First-principles data

1. trigonal Cd3 Se1 Te3 Zn1 (space group P3m1, no. 156): r2SCAN meta-GGA lattice constant a 4.478 Å, unit-cell edge length c 14.75 Å, mass density 5.603 g/cm^3, mean nearest-neighbour distance 2.706 Å
2. HgN2 (space group C2/m): DFT (PBEsol) lattice constant a 3.405 Å, b-axis lattice constant 5.774 Å, unit-cell edge length c 7.829 Å, mass density 4.951 g/cm^3, mean nearest-neighbour distance 1.851 Å, lattice angle β of the conventional cell 94.88 deg
3. tetragonal Ca2Cu6P5 (calcium copper phosphide) (space group I4/mmm, no. 139), ε_biax = -2.4% in the (001) plane: r2SCAN meta-GGA lattice constant a 3.895 Å, unit-cell edge length c 25.00 Å, mass density 5.396 g/cm^3, mean nearest-neighbour distance 2.418 Å, shortest center-to-vertex distance in the P coordination polyhedron 2.255 Å, longest P–neighbour distance in the first coordination sphere 2.368 Å [measured: unstrained Ca2Cu6P5 (I4/mmm): a = 4.015, c = 24.657 Å]
4. orthorhombic As2 In3 Sb1 (space group Immm, no. 71): r2SCAN meta-GGA lattice constant a 4.032 Å, b-axis lattice constant 5.851 Å, unit-cell edge length c 12.59 Å, mass density 6.892 g/cm^3, mean nearest-neighbour distance 2.823 Å
5. monoclinic KNaPuCl6 (potassium sodium plutonium chloride) (space group Cm, no. 8): DFT (PBEsol) lattice constant a 12.27 Å, b-axis lattice constant 7.228 Å, unit-cell edge length c 7.063 Å, mass density 3.312 g/cm^3, mean nearest-neighbour distance 2.647 Å, lattice angle β of the conventional cell 123.9 deg
6. orthorhombic C1 I1 N1 (space group Pmmn, no. 59), under an applied pressure of 1.5 GPa: HSE06+D3 lattice constant a 4.115 Å, b-axis lattice constant 5.989 Å, unit-cell edge length c 5.830 Å, mass density 3.536 g/cm^3, mean nearest-neighbour distance 1.436 Å, mean radius of the first coordination shell around the iodine site 1.994 Å
7. C6H16Cu2N2O12 (space group P-1): r2SCAN+D3(BJ) (remark: doubtful: two programs disagree under rVV10) lattice constant a 6.766 Å, unit-cell edge length c 7.844 Å
8. tetragonal Ga2S3 (gallium sulfide) (space group I4_1md, no. 109), -1% [001] uniaxial strain: HSE06 hybrid DFT lattice constant a 6.800 Å, unit-cell edge length c 10.60 Å, mass density 3.193 g/cm^3, mean nearest-neighbour distance 2.247 Å, shortest center-to-vertex distance in the S coordination polyhedron 2.221 Å, longest S–neighbour distance in the first coordination sphere 2.341 Å [measured: unstrained Ga2S3 (Cc): density = 3.65 g/cm³ (298 K)]
9. cubic MgZrPdZn intermetallic (space group F-43m, no. 216): DFT (PBEsol) lattice constant a 6.473 Å, mass density 7.035 g/cm^3, mean nearest-neighbour distance 2.803 Å
10. triclinic C14H4Br10 (space group P-1, no. 2): HSE06+D3 lattice constant a 8.099 Å, b-axis lattice constant 8.130 Å, unit-cell edge length c 9.284 Å, mass density 3.086 g/cm^3, mean nearest-neighbour distance 1.501 Å, shortest center-to-vertex distance in the H coordination polyhedron 1.090 Å [measured: a = 7.864, b = 7.97, c = 9.116 Å (273 K, X-ray diffraction, on the paper's own axes)]
11. monoclinic Cd1 Se2 Te3 Zn4 (space group C2/m, no. 12), under an applied pressure of 1.5 GPa: r2SCAN meta-GGA lattice constant a 13.32 Å, b-axis lattice constant 3.879 Å, unit-cell edge length c 9.879 Å, mass density 6.758 g/cm^3, mean nearest-neighbour distance 2.651 Å
12. monoclinic CrRu2Ir6 intermetallic (space group C2/m, no. 12), ε_biax = +1.6% in the (001) plane: r2SCAN meta-GGA lattice constant a 14.28 Å, b-axis lattice constant 2.750 Å, unit-cell edge length c 6.663 Å, mass density 18.42 g/cm^3, mean nearest-neighbour distance 2.631 Å, shortest center-to-vertex distance in the Ru coordination polyhedron 2.601 Å
13. Si3N (space group Cmmm), at 3 GPa: r2SCAN+rVV10 lattice constant a 6.688 Å, b-axis lattice constant 11.49 Å, unit-cell edge length c 5.101 Å, mass density 1.665 g/cm^3, mean nearest-neighbour distance 1.926 Å, shortest center-to-vertex distance in the N coordination polyhedron 1.117 Å
14. Hf2SnSSe5 (space group P3m1): r2SCAN+D3(BJ) lattice constant a 3.748 Å, unit-cell edge length c 18.52 Å, mass density 6.652 g/cm^3, mean nearest-neighbour distance 2.649 Å
15. rhombohedral W4Cr9 intermetallic (space group R-3m, no. 166), ε_biax = -0.8% in the (0001) plane: r2SCAN meta-GGA lattice constant a 4.683 Å, unit-cell edge length c 26.16 Å, mass density 12.06 g/cm^3, mean nearest-neighbour distance 2.441 Å, shortest center-to-vertex distance in the W coordination polyhedron 2.692 Å, longest W–neighbour distance in the first coordination sphere 2.934 Å
16. La4Y3AlO12 (space group P-1): r2SCAN meta-GGA lattice constant a 5.734 Å, b-axis lattice constant 5.927 Å, unit-cell edge length c 8.388 Å, mass density 6.067 g/cm^3, mean nearest-neighbour distance 2.157 Å, shortest center-to-vertex distance in the Al coordination polyhedron 1.957 Å
17. monoclinic Lu2Br5 (lutetium bromide) (space group P2_1/m, no. 11), +1.5% [010] uniaxial strain: r2SCAN+D3(BJ) lattice constant a 7.905 Å, b-axis lattice constant 3.863 Å, unit-cell edge length c 12.96 Å, mass density 6.293 g/cm^3, mean nearest-neighbour distance 2.813 Å, shortest center-to-vertex distance in the Lu coordination polyhedron 2.763 Å
18. SiH3F2NOS (space group P-1), at 0.5 GPa: HSE06+D3 lattice constant a 5.413 Å, b-axis lattice constant 6.777 Å, unit-cell edge length c 7.239 Å, mass density 1.840 g/cm^3, mean nearest-neighbour distance 1.471 Å, ⟨d_NN⟩ (Si site, 3-fold coordination) 1.474 Å
19. trigonal C1 Si1 (space group P3m1, no. 156), -1% [1-100] uniaxial strain: HSE06 hybrid DFT lattice constant a 3.050 Å, unit-cell edge length c 12.57 Å, mass density 3.267 g/cm^3, mean nearest-neighbour distance 1.870 Å, shortest center-to-vertex distance in the C coordination polyhedron 1.870 Å, longest C–neighbour distance in the first coordination sphere 1.888 Å [measured: unstrained C1 Si1 (α (6H), P63mc): density = 3.2 g/cm³]
20. orthorhombic Ge1 Nb1 Si1 Zr1 (space group Pmmm, no. 47), ε_biax = +0.5% in the (100) plane: r2SCAN meta-GGA lattice constant a 3.748 Å, b-axis lattice constant 3.843 Å, unit-cell edge length c 4.878 Å, mass density 6.733 g/cm^3, mean nearest-neighbour distance 2.684 Å, shortest center-to-vertex distance in the Si coordination polyhedron 2.684 Å
21. trigonal Cd6 S4 Se1 Te1 (space group P3m1, no. 156): r2SCAN meta-GGA lattice constant a 4.272 Å, unit-cell edge length c 20.90 Å, mass density 5.074 g/cm^3, mean nearest-neighbour distance 2.580 Å
22. orthorhombic ordered Hf2In0.5Ga0.5 (space group Cmmm, no. 65), +1.2% [010] uniaxial strain: r2SCAN meta-GGA lattice constant a 4.795 Å, b-axis lattice constant 10.84 Å, unit-cell edge length c 4.802 Å, mass density 11.96 g/cm^3, mean nearest-neighbour distance 2.976 Å, shortest center-to-vertex distance in the In coordination polyhedron 2.977 Å
23. monoclinic Zr2CoSi2 (zirconium cobalt silicide) (space group C2/m, no. 12): r2SCAN meta-GGA lattice constant a 9.912 Å, b-axis lattice constant 3.871 Å, unit-cell edge length c 9.440 Å, mass density 6.219 g/cm^3, mean nearest-neighbour distance 2.464 Å, lattice angle β of the conventional cell 118.7 deg
24. SrSnTi2O6 (space group R3), at 4 GPa: r2SCAN meta-GGA lattice constant a 5.185 Å, unit-cell edge length c 17.57 Å, mass density 4.849 g/cm^3, mean nearest-neighbour distance 1.994 Å, ⟨d_NN⟩ (Ti site, 6-fold coordination) 1.966 Å